At the r²SCAN level, the (100) surface of Co2HfSi2 in I4/mmm (7.4 Å film) shows a surface energy σ of 2.84 J/m2.

According to optB88-vdW, a (001)-oriented surface of Ti₅Te₄ in I4/m (film thickness 7.4 Å) has a work function φ of 4.22 eV.

According to GGA-PBEsol, ordered Mg₀.₅Zn₀.₅SnO₃ in R3 has a lattice parameter a of 5.291 Å and a unit-cell parameter c of 14.09 Å.

At the DFT-LDA level, B2 nickel monoaluminide in Pm-3m (remark: doubtful: it includes the strain energy of another functional's geometry) shows a ΔEf of -0.66 eV atom⁻¹. In the lab, it shows a formation enthalpy of -133 kJ/mol (give or take 0.018, at room temperature, by solution calorimetry).

At the r²SCAN level, In substituting for Al in hcp Al in P63/mmc (3.12% In) shows a lattice parameter a of 2.840 Å, a unit-cell parameter c of 4.688 Å, a mean dopant-site bond length (CN = 12) of 2.914 Å and a relative variation of the volume per atom of 2.163 %.

According to PET-OMat-S (machine-learned potential), Al3GaP2As2 in R3m has an average volume per atom of 22.2 A^3/atom.

According to DFT-LDA, a neutral Co-on-Ni antisite defect in CoNiSi₄ in R-3m (supercell of 24 atoms) has an electronic density of states near the Fermi level (within about 0.4 eV) of 0.225 states/eV per atom.

According to GGA-PBEsol, CsRbPdCl₆ in F-43m has a CBM effective mass of 0.78 m₀.

At the GGA-PBEsol level, AlInSc2O6 in Cm (remark: doubtful: the cell and its end members may not have kept one structure) shows a mixing enthalpy with respect to C2/m InScO₃ and C2/m AlScO₃ of 61.39 meV per atom.

At the DFT-LDA level, ordered MgSi₀.₇₅Ge₀.₂₅N₂ in P1 shows a mass density of 3.553 g/cc, an average nearest-neighbor distance of 1.823 Å, a lattice parameter a of 5.002 Å, a lattice parameter b of 5.298 Å, a unit-cell parameter c of 6.459 Å and an average bond length from Ge to its 4 closest atoms of 1.845 Å.

At the TPSS level, Al₇AsSb₆ in R3m (remark: doubtful: it includes the strain energy of another functional's geometry) shows a ΔEf of -0.16 eV atom⁻¹.

At the SevenNet-0 (machine-learned potential) level, TlBiF4 in P-421m shows an average volume per atom of 22.8 A^3/atom.

According to r²SCAN, a (100)-oriented surface of Ga₃AsSb₂ in I-4m2 (film thickness 6.3 Å) has a valence band maximum below the vacuum level of 4.82 eV.

According to r²SCAN, a (001) film of titanium disilicide (about 7 Å thick, with aluminum in place of the outermost silicon) has a work function φ of 4.50 eV.

According to SevenNet-l3i5 (machine-learned potential), BNT in C2/m has an average volume per atom of 15.7 A^3/atom.

According to DFT-LDA, GaAlAsBi in R3m has an electronic density of states near the Fermi level (within about 0.4 eV) of 0.048 states/eV per atom.

According to GGA-PBEsol, substitutional Bi on the Sn site in Au₂ZnSnTe₄ in I-42m (sublattice concentration 1/4) has an electronic density of states near the Fermi level (within about 0.4 eV) of 0.288 states/eV per atom.

At the GGA-PBE level, the (001) surface of AgAl3 in C2/m (14.4 Å film) shows a work function φ of 3.88 eV.

According to SevenNet-0 (machine-learned potential), Fe₂PtNi₉ in Cmmm has an elastic Debye temperature θD of 358.0 K.

According to HSE, a neutral Cl-site vacancy in cadmium dichloride in R-3m (supercell of 48 atoms) has a calculated largest energy gap near the Fermi level of 2.917 eV, a calculated highest occupied to lowest unoccupied eigenvalue gap of 1.035 eV, a cell spin magnetic moment of 1 μB and a largest on-site spin moment of 0.071 μB. Measurements on undoped CdCl2 (R-3m) find a band gap of 6.4 eV (single crystal, near-normal-incidence reflectance).

At the DFT-LDA level, Zn substituting for Ga (site 3 of 4) in SrGa2As2 in P2/m (6.25% Zn) shows a calculated highest occupied to lowest unoccupied eigenvalue gap of 0.000 eV.

At the DFT-LDA level, a (11-20)-oriented surface of lithium gallium ditelluride in R3m (film thickness 19.8 Å) shows a CBM depth below vacuum of 5.10 eV.

At the r²SCAN level, a sheet of PbZnO2 in P4mm (3 layers) shows a calculated smallest valence-to-conduction band gap at the same k-point of 1.729 eV.

At the GGA-PBEsol level, K₂La₂Si₃CO₁₂ in Pm shows a mass density of 3.502 g/cc, an average nearest-neighbor distance of 1.711 Å, a lattice parameter a of 7.014 Å, a lattice parameter b of 6.199 Å, a unit-cell parameter c of 7.030 Å and a conventional unit-cell parameter β of 91.50 degrees.